Computed values

formula & symmetry & case & theory & remark & result & measured \\
\hline
Hf₂SnC MAX phase & P6₃/mmc, #194 & - & HSEsol & - & volume per atom 16.9 Å^3/atom & - \\
BaFeSi4O10 & P4/ncc & - & r²SCAN+D4 & - & volume per atom 14.2 Å^3/atom & volume = 14.19 Å³/atom (diffraction) \\
Re₂C & P6₃/mmc, #194 & - & DFT (PBE) & - & bulk modulus B_0 402 GPa & bulk modulus = 375 GPa (single crystal, single-crystal XRD under compression) \\
Sr₂AlNbO₆ & Fm3̄m, #225 & - & r²SCAN0 & - & theoretical band gap E_g 5.73 eV & - \\
monoclinic HfO2 & P21/c & - & HSEsol & - & a 5.084 angstrom; lattice parameter b 5.151 angstrom; c 5.247 angstrom; angle β between lattice vectors a and c 99.50 deg & a = 5.117, b = 5.175, c = 5.291 Å (on the paper's own axes) \\
alpha-BeH2 & Ibam & - & optB88-vdW, Reuss's bound, as under hydrostatic pressure & - & bulk modulus B_0 25 GPa & - \\
Gd(NO₃)(OH)₂ & P2₁, #4 & - & optB86b-vdW & - & volume per atom 10.0 Å^3/atom & volume = 10.11 Å³/atom (296 K, diffraction) \\
bcc Fe & Im3̄m, #229 & - & DFT-LDA & - & a 2.752 angstrom & a = 2.86 Å \\
pyrite-type SiP₂ & - & - & DFT (PBEsol) & - & a 5.693 angstrom & a = 5.704 Å (cubic pyrite-type, powder X-ray diffraction) \\
Hg3AsS4Br & P63mc & - & BLYP & it relaxed far from the starting structure & ΔH_f -0.10 eV atom⁻¹ & - \\
B1 LaSe & - & - & rev-vdW-DF2 & - & a 6.070 angstrom & a = 6.06 Å (rock-salt) \\
Li₂CdGeS₄ & Pmn2₁, #31 & - & HSE06+D3 & - & volume per atom 20.2 Å^3/atom & volume = 21.10 Å³/atom (296 K, diffraction) \\
beta-MnS & F-43m & - & LAK & - & theoretical E_g (direct) 2.62 eV & - \\
lorandite (TlAsS₂) & - & - & r²SCAN, corrected for spin-orbit coupling & - & ΔH_f -0.30 eV atom⁻¹ & - \\
RbTiO(AsO₄) & Pna2₁, #33 & - & DFT (PBEsol) & - & ΔH_f -2.20 eV atom⁻¹ & - \\
KI & Fm3̄m, #225 & - & r2SCAN meta-GGA & of the electrons alone, at long wavelengths & refractive index n 1.65; double refraction 0.000 & refractive index = 1.673 (at 500 nm) \\
NaCl-type BaS & - & - & BLYP & - & electronic dielectric constant 4.52 & electronic permittivity = 4.64 (rock-salt) \\
NaInSe₂ & R3̄m, #166 & - & revPBE+D3 & - & volume per atom 23.2 Å^3/atom & volume = 23.79 Å³/atom (diffraction) \\
YAlO₃ & Pnma, #62 & - & r2SCAN meta-GGA & - & a 5.324 angstrom; lattice parameter b 7.376 angstrom & a = 3.68 Å (perovskite, cubic or pseudocubic cell, on the paper's own axes) \\
YNi₂B₂C & I4/mmm, #139 & - & PBE0 & - & elastic tensor component C33 256 GPa; elastic tensor component C44 70.3 GPa; elastic tensor component C66 132 GPa & C33 = 261 GPa (single crystal, 300 K, resonant ultrasound spectroscopy), C44 = 64.3 GPa (77 K, ultrasonic phase method), C66 = 142 GPa (single crystal, 300 K, resonant ultrasound spectroscopy) \\
BaSm₂CuO₅ & Pnma, #62 & structure relaxed with r2SCAN+D4 & HSE06 hybrid DFT & on the structure from r²SCAN+D4 & electronic dielectric constant 4.32 & - \\
Sr₂Nb₂O₇ & Cmc2₁, #36 & - & r2SCAN meta-GGA & - & volume per atom 13.9 Å^3/atom & volume = 13.58 Å³/atom (diffraction) \\
lawrencite (FeCl2) & R-3m & - & r²SCAN+D3 & D3 may have made this false & ΔH_f -1.16 eV atom⁻¹ & formation enthalpy = -341.8 kJ/mol, or -1.181 eV/atom (298 K, review of thermochemical data) \\
rock salt VO & Fm3̄m, #225 & - & r²SCAN+U & - & volume per atom 10.0 Å^3/atom & volume = 8.74 Å³/atom (diffraction) \\